crystal	symmetry	measured	functional	result
NiTi2B3	P-3m1, trigonal	-	r²SCAN	magnetic moment 0.00 μB/atom
GeO2	P21/c, monoclinic	GeO2 (phase not stated): density 4.28 g/cm³; GeO2 (rutile, P42/mnm): band gap 4.6 eV (single crystal, spectroscopic ellipsometry)	HSE	calculated least direct gap 3.88 eV; density 6.33 g/cm³; energy above competing phases 28 meV/atom